DFT results

With MACE-MPA-0+D3(BJ) (machine-learned potential), we obtain for ScGaO3 (R-3c) an E_f of -2.8 eV per atom. With PBEsol, we obtain for Y2SbO2 (No. 139) (remark: without LO-TO splitting) a highest phonon wavenumber at q = 0 (without LO–TO splitting) of 545 cm^-1. With PBEsol, we obtain for La2AgAu3Si4 (No. 21) a volume per atom of 19 Å^3/atom. Calculations on Rb2P5N (No. 69) with r²SCAN (remark: doubtful) yield a total (electronic + ionic) dielectric constant of 8. Calculations on LiIr (No. 187) with r²SCAN (remark: doubtful) yield a mean magnitude of the group velocity on the Fermi surface of 4.855 10⁵ m/s. Calculations on SrAg5 (No. 191) with r²SCAN yield a lowest zone-center optical phonon frequency (negative if imaginary) of 48.79 cm^-1. In the lab, unstrained ZnGeN2 (Pna21) shows a volume of 11.40 Å³/atom (diffraction). With LDA, we obtain for chalcopyrite ZnGeN2 (+1% biaxial strain in the (001) plane) a volume per atom of 11 Å^3/atom. With r²SCAN, we obtain for AuRhSe2 (No. 166) an E_f of -0.4 eV per atom. With optPBE-vdW, we obtain for ScNbP2 (R3m) an E_f of -1.2 eV per atom. Calculations on Na2HfO3 (No. 15) with AM05+U (remark: doubtful) yield a harmonic average of the effective mass of holes over crystal directions of 2.958 m_0. Calculations on PbNbO3 (No. 221) (on the lattice of BaNbO3) with r²SCAN yield a mean density of states in a window of roughly ±0.2 eV centred on EF of 0.409 states/eV per atom. When PdGa (P213) is measured, the volume is 14.68 Å³/atom (295 K, diffraction). With HISS, we obtain for PdGa (No. 221) a volume per atom of 14 Å^3/atom.